DFT results

With GGA-PBEsol, we obtain for delafossite YCuO2 (R-3m) a shear modulus (VRH average) of 35.56 GPa, a polycrystalline Young's modulus (Hill) of 97.63 GPa, an elastic stiffness constant C11 of 189.6 GPa, an elastic stiffness constant C12 of 68.97 GPa and an elastic stiffness constant C13 of 95.39 GPa.
Calculations on In3B2SbAs4 (Imm2, #44) (uniaxial [100] strain of -3.6%) with r²SCAN (remark: doubtful) yield a strain energy of 5.909 meV/atom.
Calculations on IrCo5Al2 (Amm2) with r²SCAN yield a density of states within about 0.2 eV of the Fermi energy of 0.882 states/eV per atom, a spin polarization near the Fermi level of -66.30 % and a maximum local spin moment of 1.809 μ_B.
Calculations on AuNiIn2 (P3m1) with GGA-PBEsol yield a cell volume per atom of 19 Å^3/atom.
Calculations on Pt3Ni3Cd2 (Pmmm, #47) with SevenNet-0 (machine-learned potential) (remark: without LO-TO splitting) yield a highest-frequency Γ mode without LO–TO splitting of 206 cm^-1.
With GGA-PBEsol, we obtain for CrAl12 (Im-3, #204) (using the CrPd12 cell parameters) a mean nearest-neighbour distance of 2.599 Å and a mean bond length between the Al site and its 11 nearest neighbours of 2.715 Å.
With HSE, we obtain for β-lithium orthotantalate (external pressure of 10 GPa) a theoretical direct gap Eg,dir of 6.124 eV. In experiments on Li3TaO4 (C2/c) at ambient pressure, the smallest direct gap is 4.85 eV (diffuse reflectance).
With PBEsol+SOC, we obtain for UFe2Ge2 (I4/mmm, #139) a density of states within about 0.2 eV of the Fermi energy of 1.200 states/eV per atom, a maximum local spin moment of 1.129 μ_B and a largest orbital moment magnitude on any atom of 1.586 μ_B.